Calculated properties

(0001) β-trisilicon tetranitride surface, slab thickness = 7.3 Å
functional: BLYP
CBM depth below vacuum: 3.58 eV
measured: Si3N4 (amorphous): electron affinity 2 eV

(11-20) trigonal GaAlSb2 surface (P3m1, no. 156), slab thickness = 8.8 Å
functional: BLYP+D3
CBM depth below vacuum: 3.42 eV

rhombohedral GeSe (R3m), sheet, 1 layer
functional: optB88-vdW
remark: doubtful
CBM depth below vacuum: 3.70 eV
measured: GeSe (Pnma): electron affinity 4.27 eV (ionisation energy less the band gap)

(1 1 0) zinc-blende copper monochloride surface (F-43m, no. 216), slab thickness = 9.4 Å
functional: r²SCAN+D3(BJ)
CBM depth below vacuum: 3.96 eV

(0 0 1) orthorhombic calcium dichloride surface (Pnnm, no. 58), slab thickness = 6.2 Å
functional: HSE
CBM depth below vacuum: 1.53 eV

(11-20) CuPt-ordered InAlP2 surface, slab thickness = 4.0 Å
functional: HSE06@PBE
CBM depth below vacuum: 3.43 eV

tetragonal MgSn3O4 (I4mm, no. 107), free-standing 2D crystal, 2 layers thick
functional: PBE0@PBE
remark: doubtful
CBM depth below vacuum: 3.18 eV

brookite (titanium(IV) oxide), (0 1 0) surface plane, slab thickness = 9.3 Å
functional: r²SCAN
CBM depth below vacuum: 5.20 eV
measured: TiO2 (rutile, P42/mnm): electron affinity 4 eV (single crystal, derived from Au barrier height, assuming effective mass 9 m0, Au Schottky barrier)

(11-20) trigonal Ga2PAs surface (P3m1, no. 156), slab thickness = 5.9 Å
functional: PBE+D3(BJ)
CBM depth below vacuum: 4.44 eV

rhombohedral GeBi2Te4 (R-3m, no. 166), free-standing 2D crystal, 2 layers thick
functional: HSE
CBM depth below vacuum: 4.29 eV

GeSb2Se4 (R3m), sheet, 1 layer
functional: revTPSS
remark: doubtful
CBM depth below vacuum: 4.76 eV

CaMgH4 (P21/m), (100) surface, 11.5 Å film
functional: HSE06+D3(BJ)
CBM depth below vacuum: 2.81 eV